{"formula": "chromium manganese selenide CrMnSe2", "sg": "No. 164", "case": "(10-10) face, 13.2 Å film", "xc": "GGA-PBE", "remark": "not the ground state", "calculated electronic band gap [eV]": 0.00}
{"formula": "hafnium titanium oxide HfTiO4", "sg": "No. 13", "case": "(001) face, 10.1 Å film", "experimental value": "HfTiO4 (orthorhombic, Pbcn): optical gap 3.42 eV (film, annealed, indirect allowed transition, XPS Hf:Ti 0.38:0.62, optical absorption)", "xc": "HSE", "calculated electronic band gap [eV]": 3.81}
{"formula": "niobium tungsten molybdenum sulfide NbWMoS6", "sg": "No. 8", "case": "free-standing 2D crystal, 1 layer", "xc": "rev-vdW-DF2", "calculated electronic band gap [eV]": 0.00}
{"formula": "WMoO5", "sg": "Amm2", "xc": "r²SCAN", "calculated electronic band gap [eV]": 0.00}
{"formula": "AlB2N3", "sg": "No. 36", "xc": "revPBE", "calculated electronic band gap [eV]": 5.06}
{"formula": "wurtzite ZnSe", "sg": "P63mc", "case": "(11-20) surface, 7.9 Å film", "experimental value": "bulk ZnSe (wurtzite, P63mc): band gap 2.8 eV", "xc": "HSE06@PBE", "calculated electronic band gap [eV]": 3.18}
{"formula": "MnVAlB2", "sg": "C2/m", "xc": "DFT-LDA", "calculated electronic band gap [eV]": 0.00}
{"formula": "titanium platinum silicide TiPtSi", "sg": "No. 216", "case": "(110) face, 10.4 Å film", "xc": "revPBE", "calculated electronic band gap [eV]": 0.16}
{"formula": "GeSiO4(010) surface", "sg": "No. 65", "case": "9.2 Å film", "xc": "WC", "calculated electronic band gap [eV]": 2.16}
{"formula": "PbSb2O6-type SrSb2O6(10-11) surface", "sg": "No. 162", "case": "3.5 Å film", "experimental value": "bulk SrSb2O6 (P-31m): band gap 5.0 eV (powder, optical)", "xc": "GGA-PBEsol", "calculated electronic band gap [eV]": 1.95}
{"formula": "Mg4Sn2SiGeN8", "sg": "P1", "xc": "HSE06@PBE", "calculated electronic band gap [eV]": 3.28}
{"formula": "NiAs-type PtSn", "sg": "P63/mmc", "case": "(10-10) surface, 3.6 Å film", "experimental value": "bulk PtSn (B8_1, P63/mmc): band gap 0 eV (a metal, no gap)", "xc": "optB88-vdW", "calculated electronic band gap [eV]": 0.00}
{"formula": "Ge3Si(10-10) surface", "sg": "No. 186", "case": "13.9 Å film, hydrogen-capped", "xc": "DFT-LDA", "calculated electronic band gap [eV]": 0.53}
{"formula": "SnGeO4(100) surface", "sg": "No. 119", "case": "7.8 Å film", "xc": "HSE06@PBE", "calculated electronic band gap [eV]": 3.27}
{"formula": "VAsBr", "sg": "P3m1", "case": "sheet, 2 layers", "xc": "LDA (VWN)", "calculated electronic band gap [eV]": 0.00}
{"formula": "GaIn2P2As(010) surface", "sg": "No. 44", "case": "6.1 Å film", "xc": "HSE06@PBE", "calculated electronic band gap [eV]": 0.94}
{"formula": "WSSe", "sg": "No. 160", "case": "free-standing 2D crystal, 2 layers", "experimental value": "WSSe (R3m): optical gap 1.84 eV (film, 1 layer, photoluminescence band centre)", "xc": "DFT-LDA", "calculated electronic band gap [eV]": 1.03}
{"formula": "GaIn2NAs2", "sg": "No. 119", "xc": "revPBE+D3(BJ)", "calculated electronic band gap [eV]": 0.00}
{"formula": "quartz-type GeO2", "experimental value": "band gap 6.6 eV (hexagonal, quartz type)", "xc": "GGA-PBE", "calculated electronic band gap [eV]": 3.24}
{"formula": "Ge", "sg": "P63/mmc", "xc": "r2SCAN+SOC", "calculated electronic band gap [eV]": 0.00}
{"formula": "wurtzite AlSb(11-20) surface", "case": "6.5 Å film", "experimental value": "bulk AlSb (F-43m): band gap 1.6 eV (300 K)", "xc": "HSE06@PBE", "calculated electronic band gap [eV]": 1.03}
{"formula": "Pd", "case": "(001) film, about 10 Å thick, with Ir for the outermost Pd", "xc": "GGA-PBE", "calculated electronic band gap [eV]": 0.00}
{"formula": "gallium aluminum antimonide GaAl2Sb3", "sg": "No. 156", "case": "(11-20) face, 4.4 Å film", "xc": "PBE0@PBE", "calculated electronic band gap [eV]": 2.56}
{"formula": "Nb4Zn2AgAl6Si3", "sg": "Pmm2", "xc": "PW91", "calculated electronic band gap [eV]": 0.00}
{"formula": "Al2AsSb(11-20) surface", "sg": "No. 156", "case": "6.3 Å film", "xc": "HSE06@PBE", "calculated electronic band gap [eV]": 1.11}
{"formula": "Zn4TeS3", "sg": "No. 215", "xc": "HSE", "calculated electronic band gap [eV]": 2.33}
{"formula": "sphalerite-type CdSe", "experimental value": "band gap 1.7 eV (sphalerite, 300 K, direct)", "xc": "revPBE", "calculated electronic band gap [eV]": 0.61}
{"formula": "thorium cobalt nitride Th2CoN3", "sg": "No. 71", "case": "(100) face, 5.3 Å film", "xc": "r²SCAN", "calculated electronic band gap [eV]": 0.00}
{"formula": "Na-Cd compound NaCd3", "sg": "No. 225", "xc": "GGA-PBE", "calculated electronic band gap [eV]": 0.00}
{"formula": "silver tungsten oxide Ag4WO4", "sg": "No. 139", "xc": "revTPSS", "calculated electronic band gap [eV]": 1.04}
{"formula": "zinc cadmium tungsten nitride ZnCd5W2N8", "sg": "No. 1", "xc": "HSE06@PBE", "calculated electronic band gap [eV]": 2.30}
{"formula": "strontium calcium fluoride SrCa2F6", "sg": "No. 139", "case": "(100) face, 5.9 Å film", "xc": "HSE06@PBE", "calculated electronic band gap [eV]": 7.27}